La2In (P63/mmc): theory against experiment

Lattice constant c: calculated: DFT-r2SCAN 7.163 Å; DFT-PBEsol 6.98 Å | experiment: 7.065 Å (powder)
Lattice constant a: calculated: DFT-PBEsol 5.542 Å; DFT-r2SCAN 5.638 Å | experiment: 5.636 Å (powder)